First-principles data

Pd25Ge9 (No. 147) / r²SCAN / total magnetic moment per atom: 0.00 μ_B/atom
HoCu3CrTi3O12 (No. 1) / r2SCAN+U / bulk elastic modulus: 150 GPa
CuGaI4 (No. 82) / LDA / average volume per atom: 32.7 Å^3/atom; vs experimental value: volume 35.91 Å³/atom (diffraction)
NaAlTe2 (No. 140) / r2SCAN, of the electrons alone, at long wavelengths / Δn: 0.293 / n: 2.573
Zn4In3AlP4Te4 (No. 160) / r²SCAN / formation energy: -0.49 eV per atom
NaBiNb4O4F16 (No. 5) / r2SCANh / formation energy: -3.15 eV per atom
TlGeO3(221) slab (No. 221) / r2SCAN+rVV10 / specific surface energy: 0.71 J/m2
BiCuSe2 (No. 62), temperature: 600, bands: hse06, carriers: electrons, doping: 19 / strained cells' stresses (r2SCAN+rVV10) / AMSET input longitudinal modulus: 79 GPa
monoclinic bismuth titanate / r2SCAN+U / mass density: 7.93 g cm⁻³ / E_compound − E_competing phases: -15 meV atom⁻¹; vs experimental value: Bi4Ti3O12 (phase not stated): density 8.04 g/cm³
ThCr2Si2-type BaPd2As2(103) slab / r²SCAN / specific surface energy: 0.50 J/m2
RbKAl2O4 (No. 61) / r²SCAN / mass density: 3.40 g cm⁻³ / E_compound − E_competing phases: 1 meV atom⁻¹ / crystal binding energy relative to isolated atoms: 5.32 eV per atom
ytterbium monoxide (No. 225) / r²SCAN / bulk elastic modulus: 132 GPa; vs experimental value: bulk modulus 130 GPa (give or take 10, by x-ray diffraction under pressure)
Rh2Ir (No. 141) / r²SCAN / average volume per atom: 13.9 Å^3/atom
LuHfB4 (No. 191) / r²SCAN / formation energy: -0.93 eV per atom
potassium cuprate(III) (No. 63), temperature: 300 / Boltzmann equation in r2SCAN+U / average lattice thermal conductivity at 300 K from the Boltzmann transport equation with r2SCAN+U: 6.22 W m-1 K-1 / lattice thermal conductivity κ_l along the lowest-conductivity direction, calculated with r²SCAN+U at 300 K: 2.06 W m-1 K-1 / κ_L,max/κ_L,min (r2SCAN+U, 300 K): 6.4 / mode-averaged phonon linewidth normalized by frequency at 300 K in r2SCAN with a Hubbard U correction: 2.5 % / proportion of κ_lat due to intermode phonon tunnelling at 300 K (Boltzmann transport, r²SCAN+U): 4.12 %
GaTh3N5 (P4/ncc) / r2SCANh, of the electrons alone, at long wavelengths / Δn: 0.014 / n: 2.753
CaPo (P63/mmc), temperature: 900, bands: hse06, carriers: electrons, doping: 19 / perturbation theory (r2SCAN) / electronic contribution to the dielectric constant as entered in AMSET: 6.8
Zn4Ga5Al3O16 (No. 166), wavelength: 213, thickness: 1000, diameter: 30, bias: 2, gap: HSE06, bands: hse06 / HSE06, with r2SCAN's spin-orbit correction / calculated energy gap of the photodiode's absorbing layer: 4.88 eV
ScHfN2 (I41/amd) / r²SCAN / r2SCAN electron-phonon resistivity at 300 K in the lowest-resistivity direction: 10.67 uOhm cm / resistivity anisotropy ρ_max/ρ_min (r2SCAN): 1.17 / ρ_ph(77 K) from Ziman's formula with r2SCAN: 0.78 uOhm cm / phonon-limited temperature coefficient of resistivity α (r2SCAN, 300 K): 0.476 % per K / r2SCAN Drude scattering time τ at 300 K: 9.5 fs / plasma energy ħω_p (r2SCAN): 6.78 eV
Lu2PSe (P4/mmm) / r2SCAN+rVV10 / G: 67 GPa / Young's modulus of elasticity: 165 GPa
germanium monotelluride (No. 198) / HSE06 with spin-orbit coupling / calculated band gap: 0.98 eV; vs experimental value: GeTe (distorted rock salt, R3m): band gap 0.6 eV
NaAl4W3Re4O27 (Pmc21), (110) surface / r²SCAN / specific surface energy: 1.11 J/m2
RaCa2Sn3Te3O18 (No. 149) / HSE06 / calculated band gap: 4.54 eV
Re7Ir (Pmma) / r²SCAN / bulk elastic modulus: 392 GPa